First-principles data

Calculations on a slab cut parallel to the (0001) plane of Al2O3 (aluminium oxide) (about 9 Å thick, with Ga for the outermost Al) with optB88-vdW yield a VBM depth below vacuum of 6.70 eV. Calculations on a (100)-oriented MgCdZn3Se5 surface in Imm2 (4.1 Å film) with BLYP yield a VBM depth below vacuum of 5.41 eV. Calculations on a (11-20)-oriented LuYO3 surface in P3m1 (3.6 Å film) with BLYP yield a VBM depth below vacuum of 4.58 eV. Calculations on a (010)-oriented TaNbO5 surface in P21/m (7.7 Å film) with GGA-PBE yield a VBM depth below vacuum of 6.33 eV. With LDA, we obtain for an ultrathin sheet of Pt2SSe3 (remark: doubtful) a VBM depth below vacuum of 6.17 eV. With LDA, we obtain for a slab cut parallel to the (11-20) plane of GeTe (germanium monotelluride) (about 10 Å thick, with Sn for the outermost Ge) a VBM depth below vacuum of 4.62 eV. With LDA, we obtain for an ultrathin sheet of AsSbSTe2 in R3m (3 layers) (remark: doubtful) a VBM depth below vacuum of 4.92 eV. Calculations on a sheet of Bi3SbTe6 in Cm (1 layer) with LDA yield a VBM depth below vacuum of 5.42 eV. With r²SCAN, we obtain for the (110) surface plane of rokühnite (H4FeO2Cl2) (5.8 Å film) a VBM depth below vacuum of 4.35 eV. With PBE+D3(BJ), we obtain for an ultrathin sheet of Bi2Sb2Te5Se (remark: doubtful) a VBM depth below vacuum of 5.04 eV. Calculations on a (11-20)-oriented MgHgZnS3 surface in P3m1 (6.0 Å film) with RPBE+U yield a VBM depth below vacuum of 5.87 eV. With GGA-PBE, we obtain for the (010) surface plane of hessite (silver(I) telluride) (4.5 Å film) a VBM depth below vacuum of 4.29 eV. With GGA-PBEsol, we obtain for the (010) surface of InGaN2 in Pmc21 (11.7 Å film) a VBM depth below vacuum of 5.15 eV. With PBE0@PBE, we obtain for an ultrathin sheet of Ga6Se3Te2S (remark: doubtful) a VBM depth below vacuum of 6.48 eV. Calculations on a (11-20)-oriented Cd5S4Te surface in R3m (4.2 Å film) with GGA-PBEsol yield a VBM depth below vacuum of 5.82 eV. Calculations on a (11-20)-oriented Li2ZrMoO6 surface in R-3 (5.1 Å film) with vdW-DF2 yield a VBM depth below vacuum of 7.13 eV. Calculations on the (10-11) surface plane of Ga2Se3 (digallium triselenide) in R-3c (8.0 Å film) with GGA-PBEsol yield a VBM depth below vacuum of 5.77 eV. Calculations on the (001) surface plane of MgTiO3 (magnesium metatitanate) in C2/m (6.4 Å film) with GGA-PBE yield a VBM depth below vacuum of 6.89 eV. Calculations on a slab cut parallel to the (11-20) plane of MgZn4S5 (about 8 Å thick (on the ordered crystal's own axes)) with revPBE yield a VBM depth below vacuum of 6.15 eV. With PBE+D3(BJ), we obtain for the (110) surface of CsKO in F-43m (11.7 Å film) a VBM depth below vacuum of 2.19 eV. With PBE+D3(BJ), we obtain for the (110) surface of Li2ClBr in P4/mmm (5.3 Å film) a VBM depth below vacuum of 6.97 eV. Calculations on the (11-20) surface plane of SiC (silicon carbide) in P-6m2 (10.8 Å film) with vdW-DF yield a VBM depth below vacuum of 5.13 eV. Measurements on SiC (phase not stated) find an ionisation energy of 6.46 eV (p-type; sum of electron affinity and band gap). With HSEsol, we obtain for a (100)-oriented Cd5S2Se2Te surface in I-4m2 (8.6 Å film) a VBM depth below vacuum of 6.00 eV. Calculations on a (001)-oriented beta-TaNO surface (7.7 Å film) with PBE0@PBE yield a VBM depth below vacuum of 7.97 eV. With r²SCAN, we obtain for a (010)-oriented Al3InP2Sb2 surface in Cm (8.4 Å film) a VBM depth below vacuum of 5.43 eV. Calculations on a chlorine atom occupying a bromine lattice site (Cl_Br) in a sheet of MoAsBr (1 in 12) with HSEsol (remark: doubtful) yield a VBM depth below vacuum of 6.51 eV. Calculations on a sheet of α-GeSe in Pnma (2 layers) with rev-vdW-DF2 yield a VBM depth below vacuum of 4.72 eV. Experiment gives GeSe (orthorhombic (GeS-type, Pnma)) an ionisation energy of 5.47 eV (photoemission). With GGA-PBE, we obtain for the (010) surface of Ga2GeSiO7 in Cm (4.1 Å film) a VBM depth below vacuum of 6.20 eV. With LDA, we obtain for a (010)-oriented SnSiO4 surface in P21212 (7.4 Å film) a VBM depth below vacuum of 7.34 eV. With GGA-PBEsol, we obtain for a (110)-oriented zinc-blende gallium bismuthide surface in F-43m (9.0 Å film) a VBM depth below vacuum of 4.05 eV. With LDA, we obtain for a (100)-oriented LiSbF2Br2 surface in Pmn21 (3.9 Å film) a VBM depth below vacuum of 7.01 eV. Calculations on a (100)-oriented AgLiS surface in Cmcm (4.5 Å film) with LDA yield a VBM depth below vacuum of 5.72 eV.